Sc11Rh4In9 [Cmmm] by r²SCAN+rVV10 -> bulk modulus B_0 90 GPa
Zr5CuIn3 [P-62m] by r2SCAN meta-GGA -> atomic volume 21.5 Å^3/atom
Sb4O5Cl2(100) surface [P21/c] by r²SCAN+rVV10 -> surface formation energy 0.27 J m⁻²
Sc5Pt2Sb(114) surface [I4/mcm] by r2SCAN meta-GGA -> work function Φ 3.47 eV
BaCuScS3 [Cmcm] by HSE06 hybrid DFT -> formation energy -1.84 eV per atom
Al2SiTe [I-42d], temperature: 600, carriers: electrons, doping: 19 by r2SCAN meta-GGA -> input longitudinal modulus for the AMSET calculation 102 GPa
alpha-manganese selenide by r2SCAN meta-GGA -> bulk modulus B_0 72 GPa
Sr5Mo2N7 [P-1] by r²SCAN+rVV10 -> formation energy -1.16 eV per atom
ordered CdTe0.75S0.25(11-20) surface [P3m1] by r²SCAN+rVV10 -> ionization potential (IP) 5.63 eV
bcc iron [Im-3m] by r²SCAN+rVV10, with independent particles -> film k at 365 nm 2.78, film refractive index at 365 nm 3.15
PbAlIO6 [P312] by HSE06 hybrid DFT -> theoretical band-gap energy 3.29 eV
AgMg2GaS4 [I-42m] by r²SCAN's bands fitted to HSE06's (with spin-orbit coupling) -> band-gap energy of the bands employed, from HSE06 with spin-orbit coupling (SOC) 3.30 eV
Sc2OsAu [Fm-3m] by r2SCAN meta-GGA -> mass per unit volume 11.20 g/cm³, signed distance to the hull of all other phases (positive above) 98 meV atom⁻¹, cohesion energy 5.53 eV per atom, density of states at the Fermi level 0.56 per eV per atom
Tl4As2O7 [P-3m1] by r²SCAN+rVV10 -> magnetic moment 0.00 Bohr magnetons per atom
YCr(BO3)2 [R-3] by r²SCAN+U -> Debye velocity v_D 4.70 km s⁻¹, longitudinal sound velocity along the fastest direction 9.44 km s⁻¹, lowest elastic wave velocity along any direction 3.38 km s⁻¹, characteristic acoustic impedance of the polycrystalline material 34.4 MRayl, minimum lattice thermal conductivity at room temperature (Cahill model) 1.46 W/(m·K)
Cd4OS3 [P-43m] by HSE06 hybrid DFT -> theoretical minimum direct band gap 1.41 eV
CoSeBr [Pmmn] by r²SCAN+rVV10 -> mass per unit volume 5.76 g/cm³, cohesion energy 3.46 eV per atom, density of states at the Fermi level 0.176 per eV per atom
Sc2TcGe2 [C2/m] by r2SCAN meta-GGA -> formation energy -0.70 eV per atom
cordierite (Mg2Al4Si5O18) by r2SCAN meta-GGA -> Λ at κ_cum/κ_L = 0.5 (r2SCAN phonon BTE, 300 K) 77.2 nm, r2SCAN BTE 4ph share of heat-carrying phonon scattering at room temperature 8.6 %
Zr4AgIn3(101) surface [I4/mmm] by r2SCAN meta-GGA -> surface formation energy 1.51 J m⁻²
Sr3Al3NbSi2O14 [P321] by r²SCAN0 (remark: without LO-TO splitting) -> highest Γ-point phonon frequency 1029 1/cm
SrDy2O4 [Pnma] by the Bethe-Salpeter equation (on r²SCAN's bands) -> Bethe-Salpeter binding energy E_b of the first singlet exciton 0.511 eV, exciton singlet–triplet splitting 34.2 meV, energy spacing from the lowest singlet exciton (S_1) to the first nondark one 301 meV
Ba3Ta2O7 [I4/mmm], temperature: 300 by Boltzmann equation in PET-MAD, on a structure that the potential relaxed and DFT didn't (remark: without scattering by electrons; metallic, and in good metals electrons carry most of the heat; the lattice part leaves out scattering by electrons, so may be too high) -> κ_ph,b (300 K, MLIP + BTE) 8.24 W/(m·K), κ_L,c(300 K) from MLIP + phonon BTE 4.12 W/(m·K)
AgMg2InTe4 [I-42m] by AMSET without the carriers' screening of phonons (r²SCAN's bands fitted to HSE06's, with spin-orbit coupling) -> μ_p at room temperature from AMSET 45 cm² V⁻¹ s⁻¹, peak thermoelectric power factor (PF) for holes calculated with AMSET at room temperature 7.9 μW/(cm K²), S (AMSET, p = 10¹⁹ cm⁻³, T = 300 K) 307 μV K⁻¹, maximum p-type thermoelectric figure of merit at room temperature (assumed κ_L) 0.20, hole mobility μ_h at room temperature along the second-highest-mobility axis (AMSET) 46 cm² V⁻¹ s⁻¹, polar optical phonon scattering rate of holes in the pure crystal at room temperature 52.2 per ps
CaPtAl6 [P4/mmm] by r2SCAN meta-GGA -> magnetic moment 0.00 Bohr magnetons per atom
AgMgGaTe3 [Cm] by r2SCAN meta-GGA -> bulk modulus B_0 42 GPa
AgHgSeF(210) surface [Pmma] by r2SCAN meta-GGA (remark: perhaps lowered by a distortion) -> surface formation energy 0.26 J m⁻²
scheelite-type lead tungstate [I41/a] by r²SCANh -> atomic volume 15.0 Å^3/atom [lab value: volume = 14.91 Å³/atom (1 K, diffraction)]
Na2CoV2O7 [P-421m] by r²SCAN+U -> atomic volume 14.4 Å^3/atom
MgPtGa4 [Cmcm] by the bands' velocities (r²SCAN, with PBEsol's spin-orbit correction) -> Drude plasma energy at the r2SCAN level, with any correction for the spin-orbit interaction 5.15 eV
LuMn6Sn6 [P6/mmm] by r²SCAN+DMFT at 600 K with a fixed double counting -> change in resistivity ρ on lowering the assumed scattering rate from Γ to Γ/10 1 %, DMFT power factor in the paramagnetic state at 600 K 0.0 μW/(cm K²), electronic contribution to the thermal conductivity of the paramagnetic phase at 600 K (DMFT) 6.6 W/(m·K)
Sb2Se2S [R-3m] by HSE06 hybrid DFT -> theoretical minimum direct band gap 0.17 eV [lab value: Sb2Se2S (alloy, Pnma): band gap = 1.25 eV (nanostructure, optical absorption)]